Computed values

monoclinic Ba2AcLaO4I2 in Cm, monoclinic
functional: MACE-MPA-0 (machine-learned potential)
volume: 27.7 Å³/atom

orthorhombic CrNi3 in Pmmm, orthorhombic, +0.5% biaxial strain in the (001) plane
functional: r²SCAN
volume: 11.1 Å³/atom

cubic Au12Zn3Cu in Im-3m, cubic, -1.2% biaxial strain in the (001) plane
functional: PBEsol
volume: 16.3 Å³/atom

trigonal Na2ThSb2 in P-3m1, trigonal
functional: HSEsol
volume: 30.9 Å³/atom

Ag2CuInS4 in I-42m, +1.6% biaxial strain in the (001) plane
functional: PBEsol
volume: 21.5 Å³/atom

tetragonal BaYSb in I4/mmm, tetragonal
functional: PBEsol
volume: 34.4 Å³/atom

tetragonal ordered HgTe0.5S0.5 in P4/mmm, tetragonal
functional: PBEsol
volume: 24.0 Å³/atom

SrCaIr3Rh in R-3m
functional: SG4
volume: 18.0 Å³/atom

FeAlGe in P42/mmc
functional: vdW-DF3-opt1
volume: 14.4 Å³/atom

Ti2PdRh5 in I4/mmm
functional: BEEF-vdW
volume: 14.5 Å³/atom

tetragonal triiron aluminide (Fe3Al) in I4/mmm, tetragonal, -1% biaxial strain in the (001) plane
functional: SevenNet-l3i5 (machine-learned potential)
volume: 12.0 Å³/atom

tetragonal MnPtAg2 in P4/mmm, tetragonal, at 2.5 GPa
functional: CHGNet 0.3.0 (machine-learned potential)
volume: 16.0 Å³/atom

SnC2N4 in Pn-3m
functional: SCAN+rVV10
volume: 27.5 Å³/atom

tetragonal trinickel phosphide, -2.4% uniaxial strain along [001]
functional: PBEsol
volume: 10.5 Å³/atom
experimental value: unstrained Ni3P (I-4): volume 10.98 Å³/atom (diffraction)

tetragonal ZrTi2N3 in I4/mmm, tetragonal, -1.5% uniaxial strain along [110]
functional: PET-OMAD-S (machine-learned potential)
volume: 10.2 Å³/atom

low-temperature monoclinic barium bismuthate in P2_1/c, monoclinic, +1% biaxial strain in the (001) plane
functional: PBEsol
volume: 16.6 Å³/atom
experimental value: unstrained BaBiO3 (P21/c): volume 16.36 Å³/atom (diffraction)